First-principles data

[PBE] Y4NiGa12 (space group Im-3m): average volume per atom = 18.7 Å^3/atom
[r²SCAN] tetragonal TiPt4InSi (space group P4/mmm): average volume per atom = 16.0 Å^3/atom
[PBEsol+DMFT at 600 K] Sr7Mn2O11 (space group I4/mmm), double counting: following, kelvin: 600: relative DMFT spectral weight of the magnetic ions at the poorer gap edge (taken as 0 for no gap or a gap set by a wide band) = 72 %
[r²SCAN] rhombohedral Sr2Ni3Te2O12 (space group R3): enthalpy of formation = -1.66 eV atom⁻¹
[HSE06] monoclinic InAlF6 (space group P2_1/c): calculated direct band gap = 7.77 eV
[PBE] orthorhombic Er3Pt2Ge3 (space group Cmcm), NM calculation (remark: 4f levels left out): calculated band gap = 0.00 eV
[r²SCAN+U+rVV10] monoclinic WICl2 (space group C2): magnetic moment = 0.00 Bohr magnetons per atom
[r²SCAN] orthorhombic BaCl2 (space group Pnma), (010) surface: surface energy per unit area = 0.33 J m⁻²
[PBE] cubic Cs3KTe (space group Pm-3m): calculated band gap = 0.00 eV
[r²SCAN+U] orthorhombic NiMnVO4 (space group Imma): magnetic moment = 0.00 Bohr magnetons per atom
[r²SCAN] orthorhombic Li2MnOS (space group Pmma): magnetic moment = 0.00 Bohr magnetons per atom
[PBE] Be5B2 (space group I41/amd): mass per unit volume = 2.17 g/cm³, crystal binding energy relative to isolated atoms = 4.41 eV atom⁻¹, DOS at E_F = 0.05 per eV per atom
[the RPA on formation and cohesion (on PBEsol's orbitals)] RbSbF6 (space group R-3): ACFDT-RPA formation energy = -2.62 eV atom⁻¹, RPA cohesive energy = 3.50 eV atom⁻¹
[r²SCAN] NbVCo2Sn2 (space group P63/mmc): average volume per atom = 15.6 Å^3/atom
[r²SCAN+U] triclinic Co3F10 (space group P-1): mass per unit volume = 3.71 g/cm³, formation energy with respect to competing phases = 32 meV per atom
[r²SCANh] tetragonal Ba2PbTiO6 (space group P4mm): average volume per atom = 14.3 Å^3/atom
[r²SCAN] monoclinic Si2O(BO3)2 (space group Cc): calculated band gap = 6.53 eV
[r²SCAN+rVV10] tetragonal Co3S2Br2 (space group P-4m2): average volume per atom = 21.6 Å^3/atom
[r²SCAN] tetragonal Co8Pt (space group I4/mmm): calculated band gap = 0.00 eV
[r²SCAN] monoclinic Na5FeO3 (space group Cm): mass per unit volume = 2.33 g/cm³, formation energy with respect to competing phases = 114 meV per atom, crystal binding energy relative to isolated atoms = 3.29 eV atom⁻¹
[HSE06] tetragonal ZrOS (space group P4/nmm): calculated direct band gap = 1.60 eV, mass per unit volume = 5.68 g/cm³; vs observed: ZrOS (cubic, P213): density 4.87 g/cm³
[PBE] ScTiFe4 (space group P-3m1): magnetic moment = 0.91 Bohr magnetons per atom
[r²SCAN] orthorhombic ZrNbNi (space group Pnma): mass per unit volume = 7.80 g/cm³, formation energy with respect to competing phases = 147 meV per atom, crystal binding energy relative to isolated atoms = 5.75 eV atom⁻¹, DOS at E_F = 1.21 per eV per atom
[r²SCAN] orthorhombic BaSi (space group Cmcm): average volume per atom = 31.6 Å^3/atom; vs observed: volume 30.97 Å³/atom (diffraction)